Q: What does PBEsol give for a two-dimensional structure of VOCl (Pmmn) (thickness of 2 layers)?
A: The total magnetic moment per atom is 0.67 μB/atom.

Q: What does PBE give for a (111) film of Fe3Pt (about 9 Å thick, with Ni for the outermost Fe)?
A: The total magnetic moment per atom is 1.45 μB/atom.

Q: What does PBE give for the (001) surface of Nb2MnSi6 (C222) (6.5-Å-thick slab)?
A: The total magnetic moment per atom is 0.00 μB/atom.

Q: What does PBEsol give for the (110) surface of Fe2CoNiB2 (Fmm2) (7.2 Å film)?
A: The total magnetic moment per atom is 0.94 μB/atom.

Task: estimate the PBEsol result for the (110) surface of TiCrN2 (P4/mmm) (8.3-Å-thick slab).
Answer: total magnetic moment per atom 0.66 μB/atom

Task: estimate the PBEsol result for a (001)-cut slab of TiSi (thickness of about 10 Å, with substitution of the outermost Si by Al).
Answer: total magnetic moment per atom 0.15 μB/atom

Q: What does PBEsol give for the (11-20) surface of NiCu (P-6m2) (7.4-Å-thick slab)?
A: The total magnetic moment per atom is 0.17 μB/atom.

Q: What does PBE give for a (100)-cut slab of MnAlGe (thickness of about 10 Å, with substitution of the outermost Mn by Cr)?
A: The total magnetic moment per atom is 0.74 μB/atom.

Q: What does PBE give for the (110) surface of GdLi (Pm-3m) (5.2 Å film)?
A: The total magnetic moment per atom is 3.79 μB/atom.

Task: estimate the PBEsol result for the (0001) surface of TaCo3 (R-3m) (10.3-Å-thick slab).
Answer: total magnetic moment per atom 0.53 μB/atom

Q: What does PBE give for the (111) surface of fcc Ni (4.0-Å-thick slab)?
A: The total magnetic moment per atom is 0.71 μB/atom.

Task: estimate the PBE result for CoCu (P-6m2).
Answer: total magnetic moment per atom 0.77 μB/atom

Task: estimate the PBE result for the (001) surface of alpha-Ti3O5 (5.0-Å-thick slab).
Answer: total magnetic moment per atom 0.00 μB/atom

Task: estimate the AM05 result for a (001) film of NiH (about 7 Å thick, with Co for the outermost Ni).
Answer: total magnetic moment per atom 0.37 μB/atom

Q: What does PBEsol give for a (010)-cut slab of FeSb2 (thickness of about 13 Å, with substitution of the outermost Sb by As)?
A: The total magnetic moment per atom is 0.19 μB/atom.

Task: estimate the PBE result for the (100) surface of PdNi2 (Immm) (6.6-Å-thick slab).
Answer: total magnetic moment per atom 0.59 μB/atom

Task: estimate the PBE result for the (11-20) surface of CoAg (R-3m) (9.5-Å-thick slab).
Answer: total magnetic moment per atom 0.89 μB/atom

Q: What does r²SCAN give for a two-dimensional structure of NiGaS2Br2 (Pmm2) (thickness of 2 layers)?
A: The total magnetic moment per atom is 0.02 μB/atom.

Q: What does PBEsol give for the (110) surface of CsCl-type FeAl (10.1-Å-thick slab)?
A: The total magnetic moment per atom is 0.60 μB/atom.

Task: estimate the PBE result for the (10-10) surface of hexagonal FeGe (P6/mmm) (7.2 Å film).
Answer: total magnetic moment per atom 0.88 μB/atom

Q: What does PBE give for the (110) surface of CoPtNiAl3 (C2/m) (4.9 Å film)?
A: The total magnetic moment per atom is 0.00 μB/atom.

Task: estimate the r²SCAN result for Fe3Ni2 (R-3m).
Answer: total magnetic moment per atom 1.99 μB/atom
Experiment gives Fe0.6Ni0.4 (alloy, Fm-3m) a saturation moment per atom of 1.673 μB (5 K, SQUID magnetometry).

Q: What does PBEsol give for a (10-10)-cut slab of CrGeTe2 (thickness: approx. 11 Å, indexing: ordered cell, substitution: Se for outermost Te) (remark: doubtful: the cell may not be fully relaxed)?
A: The total magnetic moment per atom is 0.99 μB/atom.

Q: What does PBE+U give for Sr2CrReO6 (Fm-3m) (remark: doubtful)?
A: The total magnetic moment per atom is 0.10 μB/atom.
Experiment gives Sr2CrReO6 (Fm-3m) a saturation moment per atom of 0.129 μB (film, magnetometry).

Task: estimate the PBEsol result for the (001) surface of InVO3 (Pnma) (7.8-Å-thick slab).
Answer: total magnetic moment per atom 0.27 μB/atom

Q: What does PBEsol give for the (111) surface of L12 Ni3Fe (6.0-Å-thick slab)?
A: The total magnetic moment per atom is 1.22 μB/atom.

Q: What does PBE give for a (11-20)-cut slab of MoN (thickness of about 7 Å, with substitution of the outermost Mo by Ti)?
A: The total magnetic moment per atom is 0.08 μB/atom.

Q: What does PBEsol give for Sr2TiRuO6 (P4/mmm)?
A: The total magnetic moment per atom is 0.01 μB/atom.

Q: What does LDA give for the (100) surface of Fe3PtNi2 (Cmmm) (5.5-Å-thick slab)?
A: The total magnetic moment per atom is 1.79 μB/atom.

Task: estimate the r²SCAN+rVV10 result for the (11-20) surface of NiFe (P-6m2) (6.2 Å film).
Answer: total magnetic moment per atom 1.87 μB/atom

Task: estimate the PBE result for the (11-20) surface of Fe2SeTe (P-6m2) (6.0 Å film).
Answer: total magnetic moment per atom 1.15 μB/atom

Q: What does PBE give for MoFe2B4 (Immm)?
A: The total magnetic moment per atom is 0.21 μB/atom.